DFT results

In the lab, AlLiSe2 (Pna21) shows a band gap of 3.6 eV (powder, optical band gap).
Q: What does DFT-PBEsol give for AlLiSe₂ (space group I4̄2d)?
A: The theoretical smallest direct gap is 2.900 eV.

Task: estimate the DFT-PBEsol result for Cu₃FeZr₄ (space group P4/mmm).
Answer: formation energy -0.14 eV/atom

Task: estimate the PET-MAD-S 1.6 (machine-learned potential) result for CHfNV (space group R3m) (+1.5% [11̄00] uniaxial strain).
Answer: volume 10.5 Å³/atom

Q: What does DFT-PBEsol give for spinel MgV2O4 (space group Fd-3m) (remark: not the ground state)?
A: The bulk modulus is 175 GPa.

Task: estimate the r2SCAN+rVV10 result for Cr₂KO₈RbSr (space group R3m) (ε_biax = +4.5% in the (0001) plane).
Answer: mean electron effective mass 3.05 m_e

As measured, Ca3Ti2O7 (Cmc21) has a = 19.507 Å (295 K, powder XRD, on the paper's own axes). As measured, Ca3Ti2O7 (Cmc21) at ambient pressure has a density of 3.75 g/cm³ (annealed at 1200 C).
Task: estimate the DFT-r2SCAN result for Ca3Ti2O7 (space group Cmc21) (at 10 GPa).
Answer: lattice constant a 19.18 Å, lattice constant b 5.316 Å, lattice constant c 5.339 Å, density 4.001 g/cm³, mean distance to the nearest neighbour 2.004 Å and shortest distance from O to its first shell of neighbours 1.908 Å

Task: estimate the PET-OMAD-S (machine-learned potential) result for CdCu₄HgSn₂Te₈ (space group Amm2).
Answer: volume 29.6 Å³/atom

Task: estimate the mBJ result for Sb6MoO12 (space group R-3).
Answer: theoretical band gap 2.56 eV